First-principles data

Crystal  Symmetry  System  Theory  Remark  Enthalpy of formation [eV atom⁻¹]  expt.
MgZnGeO4  Imma  -  PBEsol  -  -2.03  -
triclinic AlIn7Ga4As12  P1, no. 1  -  PET-OMat-S (machine-learned potential)  -  -0.27  -
1T-titanium(IV) telluride  -  ultrathin sheet, 1L  LDA  doubtful: it includes the strain energy of another functional's geometry  -0.67  -
orthorhombic In2AlAs2Sb  Imm2, no. 44  -  PBE  doubtful: it includes the strain energy of another functional's geometry  -0.23  -
monoclinic manganese(II) molybdate (MnMoO4)  P2/c, no. 13  -  PBE  not the ground state; doubtful: it includes the strain energy of another functional's geometry  -1.78  MnMoO4 (C2/m): formation enthalpy = -1192 kJ/mol (298 K)
SrTiTe3  P63/mmc  -  LAK  doubtful: it includes the strain energy of another functional's geometry  -0.92  -
tetragonal ordered Hf0.5Zr0.5O2  I41/a, no. 88  -  PBEsol  -  -3.59  -
tetragonal CsRb3I2Br2  I4/mmm, no. 139  -  PBEsol+D3(BJ)  -  -1.90  -
trigonal Fe6SnGe2Si3  P3m1, no. 156  -  PBEsol  -  -0.28  -
TaNbAs2  Imm2  -  LAK  doubtful: it includes the strain energy of another functional's geometry  -0.60  -
Al5P4As  Imm2  -  PBEsol  -  -0.55  -
orthorhombic WTiO4  Pmma, no. 51  -  LDA  doubtful: it includes the strain energy of another functional's geometry  -2.78  -
CoNiGeSi  P21  -  LDA  doubtful: it includes the strain energy of another functional's geometry  -0.34  -
tetragonal HfZrTiGeO8  I-4, no. 82  -  SevenNet-0 (machine-learned potential)  -  -2.93  -
tetragonal PtCdPb  P4/nmm, no. 129  -  SevenNet-l3i5 (machine-learned potential)  -  -0.20  -
tetragonal zirconium(IV) oxide (ZrO2)  P42/nmc, no. 137  -  MACE-MPA-0+D3(BJ) (machine-learned potential)  -  -3.56  ZrO2 (monoclinic, P21/c): formation enthalpy = -1100 kJ/mol, or -3.8 eV/atom (298 K)
1H-CaAlSi  P-6m2, no. 187  -  PBEsol  doubtful: it includes the strain energy of another functional's geometry  -0.40  -
tetragonal Rb5Ca2As3  I4/mmm, no. 139  -  AM05  -  -0.63  -
tetragonal CoPtPdNi  P4mm, no. 99  -  PBEsol  -  -0.03  -
Mg2CdPbF8  I4/mmm  -  r2SCAN  doubtful: it includes the strain energy of another functional's geometry  -3.03  -
monoclinic ordered Sn0.3Ge0.7  Cm, no. 8  -  LDA  -  0.05  -
monoclinic GaAlIn3Sb5  Cm, no. 8  -  PBEsol  -  -0.08  -
monoclinic SnSTe  Pm, no. 6  ultrathin sheet, 1L  PBE+D3(BJ)  -  -0.22  -
indium(II) selenide (InSe)  -  ultrathin sheet  PET-OMAD-S (machine-learned potential)  -  -0.45  -
MgZn2S3  Cc  -  LDA  -  -1.09  -
orthorhombic Ta2NbCN2  Amm2, no. 38  -  LDA  doubtful: it includes the strain energy of another functional's geometry  -1.12  -
Sb2Te3  Pnma  sheet, 1 layer  PBE+D3(BJ)  -  0.04  -
CrSi2-type tantalum digermanide  -  -  r2SCAN+rVV10  doubtful: it includes the strain energy of another functional's geometry  -0.22  -
orthorhombic CdZnSiS4  Imma, no. 74  -  RPBE+D3  -  -0.56  -
monoclinic lithium metatantalate (LiTaO3)  C2/m, no. 12  -  r2SCAN  -  -2.91  LiTaO3 (rhombohedral, R3c): formation enthalpy = -1416 kJ/mol (powder, 298 K, oxide melt solution calorimetry with thermochemical cycle)
cubic sodium thallide (NaTl)  Pm-3m, no. 221  -  vdW-DF2  doubtful: it includes the strain energy of another functional's geometry  -0.14  NaTl (B32, Fd-3m): formation enthalpy = -37.6 kJ/mol
chalcopyrite CdGeAs2  I-42d  -  PBE  doubtful: it includes the strain energy of another functional's geometry  -0.06  formation enthalpy = -64.8 kJ/mol, or -0.168 eV/atom